Calculated properties

Q: What does r²SCAN give for monoclinic Hg4 S1 Se3 (Pm, #6)?
A: The density is 7.757 g/cm3, the mean NN distance is 2.619 Å, the unit-cell parameter a is 7.080 Å, the b is 4.321 Å, the lattice constant c is 7.497 Å and the β angle of the conventional unit cell is 90.02 °.

Task: estimate the HSE result for Au4CuSi (Cmmm).
Answer: theoretical Eg 0.00 eV

Task: estimate the GGA-PBEsol result for KY2NbO6 (R3).
Answer: formation energy from the elements -3.05 eV/atom

Q: What does SevenNet-0 (machine-learned potential) give for monoclinic Co1 Fe2 Ni3 Pt6 (C2/m, #12)?
A: The formation energy from the elements is -0.13 eV/atom.

Q: What does PET-OMAD-S (machine-learned potential) give for YHf2Rh3 (P4/mmm)?
A: The lowest zone-center optical phonon frequency (negative if imaginary) is 51.50 cm⁻¹.

Q: What does MACE-MPA-0 (machine-learned potential) give for rhombohedral Bi1 Er2 Te1 (R-3m, #166)?
A: The average volume per atom is 29.8 Å³/atom.

Q: What does GGA-PBEsol give for hexagonal Na1 Se2 Tl1 (P-6m2, #187)?
A: The lowest zone-center optical phonon frequency (negative if imaginary) is 61.71 cm⁻¹.

Task: estimate the Stillinger-Weber (force field) result for tetragonal Hg4 S3 Te1 (P-4m2, #115).
Answer: incompressibility 59 GPa

Task: estimate the r²SCAN result for PtAu2Zn (P4mm).
Answer: resistivity ρ at 300 K 5.2 uOhm cm

Q: What does r²SCAN give for monoclinic Bi1 Na1 O6 Ti2 (C2/m, #12)?
A: The theoretical smallest valence-to-conduction band gap at the same k-point is 3.217 eV.
In the lab, Bi1 Na1 O6 Ti2 (alloy, R3c) shows a band gap of 3.26 eV (diffuse reflectance).

Q: What does HSE give for C40 TaGe2 (under an applied pressure of 10 GPa)?
A: The average volume per atom is 15.1 Å³/atom.
Experiment gives TaGe2 (P6222) at ambient pressure a volume of 15.79 Å³/atom (diffraction).

Task: estimate the r²SCAN result for orthorhombic Cd2 Hg2 Mg1 S5 (Imm2, #44).
Answer: lowest zone-center optical phonon frequency (negative if imaginary) 20.55 cm⁻¹, average lattice thermal conductivity at 300 K 1.545 W/mK and isotropic average of the lattice thermal conductivity tensor at 300 K in the absence of isotopic disorder 1.575 W/mK

Q: What does GGA-PBEsol give for tetragonal Cd1 Cu3 Y2 (P4mm, #99)?
A: The incompressibility is 85 GPa.

Task: estimate the PET-OMat-S (machine-learned potential) result for rhombohedral Co1 Cu1 Ni2 (R-3m, #166).
Answer: lowest zone-center optical phonon frequency (negative if imaginary) 97.06 cm⁻¹

Task: estimate the r²SCAN+SOC result for trigonal Ag2 Al6 Cu1 (P-3m1, #164).
Answer: density of states within about 0.2 eV of the Fermi energy 0.261 states/eV per atom

Task: estimate the PET-OMat-S (machine-learned potential) result for orthorhombic Mo1 Nb3 Ti2 (Amm2, #38).
Answer: lowest zone-center optical phonon frequency (negative if imaginary) 120.2 cm⁻¹